Computed values

Calculations on tetragonal BaMgRh2N2 [P4/mmm, #123] (on the lattice of CaMgRh2N2) with HSE12s yield a calculated VBM–CBM gap of 0.0 eV.

Calculations on hexagonal CaInAsO [P63mc, #186] with r²SCAN+D3(BJ)-ATM yield a calculated VBM–CBM gap of 1.3 eV.

With HSE, we obtain for orthorhombic Ba2Cd2Au4ZnCu [C222, #21] a calculated VBM–CBM gap of 0.0 eV.

Calculations on trigonal RbNaZnF6 [P312, #149] with HSE (remark: doubtful: a missing or small moment may come from starting with too little spin, or none) yield a calculated VBM–CBM gap of 0.0 eV.

Calculations on hexagonal Sr2PtCuAs2 [P-6m2, #187] with r²SCAN yield a calculated VBM–CBM gap of 0.0 eV.

Calculations on rhombohedral MnPbO3 [R-3, #148] with r²SCAN yield a calculated VBM–CBM gap of 2.2 eV.

Calculations on NaCu3O2 [P-3m1] with PBE0-1/3 yield a calculated VBM–CBM gap of 3.7 eV.

With HSE, we obtain for tetragonal GdCuMnGe2 [I-4m2, #119] (-3.6% biaxial strain in the (100) plane) a calculated VBM–CBM gap of 0.0 eV.

With HSE12s, we obtain for tetragonal TiRhAg2Al8 [P422, #89] (on the lattice of TiRhCu2Al8) a calculated VBM–CBM gap of 0.0 eV.

Calculations on rhombohedral BaBiO3 [R-3, #148] (+1.5% biaxial strain in the (11-20) plane) with HSE (remark: doubtful: the cells may differ in a second way, such as a distortion that only some of them made, so their differences needn't come from the stated change) yield a calculated VBM–CBM gap of 1.0 eV.

Calculations on BaRh2Cu3 [P6/mmm] (on the lattice of BaRh2Zn3) with MVS yield a calculated VBM–CBM gap of 0.0 eV.

Calculations on γ-GaSe [R3m] (+4.5% shear strain between [11-20] and [1-100]) with GW (G0W0 from r²SCAN) yield a calculated VBM–CBM gap of 2.1 eV. When unstrained GaSe (R3m) is measured, the band gap is 2.0 eV.